DFT results

* GaAlPAs in Pmm2: r2SCAN calculated widest gap in the density of states around EF 1.712 eV, calculated gap between the highest occupied and lowest unoccupied levels 1.712 eV
* 4H-zinc sulphide in P63mc: HSE06@PBE calculated widest gap in the density of states around EF 3.639 eV, calculated gap between the highest occupied and lowest unoccupied levels 3.639 eV; vs experimental value: band gap = 3.85 eV (4H)
* rutile hafnia in P42/mnm: HSE06@PBE calculated widest gap in the density of states around EF 5.834 eV, calculated gap between the highest occupied and lowest unoccupied levels 5.834 eV; vs experimental value: HfO2 (phase not stated): band gap = 5.8 eV (approximate)
* LiF in Fm-3m, neutral F vacancy, 54-atom cell: PBEsol calculated widest gap in the density of states around EF 5.793 eV, calculated gap between the highest occupied and lowest unoccupied levels 1.437 eV; vs experimental value: undoped LiF (Fm-3m): band gap = 13.6 eV (direct)
* α-silicon nitride, O_N center (site 3 of 4), 1 in every 16 substituted: SCAN calculated widest gap in the density of states around EF 2.886 eV, calculated gap between the highest occupied and lowest unoccupied levels 0.000 eV; vs experimental value: undoped Si3N4 (P31c): optical gap = 5.6 eV (powder, diffuse reflectance edge)
* Mo4Se5S3 in Cm, v_S[0] center (site 3 of 3), 24-atom simulation cell: revPBE calculated widest gap in the density of states around EF 0.213 eV, calculated gap between the highest occupied and lowest unoccupied levels 0.213 eV
* Li3SbTe4 in P-43m, As_Te center, 1 in every 16 substituted: r2SCAN calculated widest gap in the density of states around EF 0.519 eV, calculated gap between the highest occupied and lowest unoccupied levels 0.000 eV
* CdZn3S2Se2 in P3m1: PW91 calculated widest gap in the density of states around EF 0.983 eV, calculated gap between the highest occupied and lowest unoccupied levels 0.983 eV
* B2NP in R3m, v_B[0] center (next to 1 N), 28-atom simulation cell: r2SCAN calculated widest gap in the density of states around EF 0.697 eV, calculated gap between the highest occupied and lowest unoccupied levels 0.000 eV
* Ge5SiN8 in Pm, v_Ge[0] center (site 5 of 5), 28-atom simulation cell: HSE06 calculated widest gap in the density of states around EF 1.514 eV, calculated gap between the highest occupied and lowest unoccupied levels 0.000 eV, cell spin magnetic moment 4 μ_B, largest atomic spin magnetic moment 0.794 μ_B
* Mg2Cl3Br in P3m1, v_Cl[0] center (site 3 of 3), 24-atom simulation cell: HSE06@PBE calculated widest gap in the density of states around EF 2.652 eV, calculated gap between the highest occupied and lowest unoccupied levels 1.001 eV, cell spin magnetic moment 1 μ_B, largest atomic spin magnetic moment 0.033 μ_B
* Se in P3121: HSE06@PBE calculated widest gap in the density of states around EF 1.062 eV, calculated gap between the highest occupied and lowest unoccupied levels 1.062 eV; vs experimental value: band gap = 1.8 eV (298 K)
* LiPF6 in R-3, As substituting for P, 1 in 4: HSE06@PBE calculated widest gap in the density of states around EF 8.571 eV, calculated gap between the highest occupied and lowest unoccupied levels 8.571 eV
* InGa2Al3As2P4 in P1: PBE calculated widest gap in the density of states around EF 1.410 eV, calculated gap between the highest occupied and lowest unoccupied levels 1.410 eV
* RbAu3Se2 in P-3m1: PBE calculated widest gap in the density of states around EF 1.746 eV, calculated gap between the highest occupied and lowest unoccupied levels 1.746 eV
* matlockite-type SrFCl in P4/nmm, Se_Cl center, 1 in every 8 substituted: HSE06@PBE calculated widest gap in the density of states around EF 4.144 eV, calculated gap between the highest occupied and lowest unoccupied levels 1.548 eV, cell spin magnetic moment 1 μ_B, largest atomic spin magnetic moment 0.345 μ_B
* Y2ScInN4 in R3m, C_N center (next to 3 In and 3 Y), 6.25% C doping: LDA calculated widest gap in the density of states around EF 0.587 eV, calculated gap between the highest occupied and lowest unoccupied levels 0.000 eV
* ScAgO2 in P63/mmc: TPSS calculated widest gap in the density of states around EF 2.236 eV, calculated gap between the highest occupied and lowest unoccupied levels 2.236 eV; vs experimental value: ScAgO2 (R-3m): optical gap = 3.8 eV (powder, diffuse reflectance)
* Hf3ZrO8 in I-42m, Zr_Hf[0] center (site 2 of 2), 48-atom simulation cell: PBE0 calculated widest gap in the density of states around EF 6.852 eV, calculated gap between the highest occupied and lowest unoccupied levels 6.852 eV
* K3NbO8 in I-42m, v_K[0] center (12-fold site), 24-atom simulation cell: LDA calculated widest gap in the density of states around EF 2.518 eV, calculated gap between the highest occupied and lowest unoccupied levels 0.000 eV
* In2Ga2P3As in Cmm2, Sb_As center, 1 in every 4 substituted: HSE06@PBE calculated widest gap in the density of states around EF 1.130 eV, calculated gap between the highest occupied and lowest unoccupied levels 1.130 eV
* brookite TiO2 in Pbca: PBE calculated widest gap in the density of states around EF 2.394 eV, calculated gap between the highest occupied and lowest unoccupied levels 2.394 eV; vs experimental value: band gap = 3.0 eV (brookite)
* WMoS2Se2 in Pm: HSE06 calculated widest gap in the density of states around EF 1.327 eV, calculated gap between the highest occupied and lowest unoccupied levels 1.327 eV; vs experimental value: WMoS2Se2 (alloy, P63/mmc): optical gap = 1.74 eV (nanostructure, UV-Vis absorbance)
* ZrTiO4 in Pmc21: LDA calculated widest gap in the density of states around EF 2.828 eV, calculated gap between the highest occupied and lowest unoccupied levels 2.828 eV; vs experimental value: ZrTiO4 (alloy, Pbcn): band gap = 3.65 eV (diffuse reflectance at room temperature)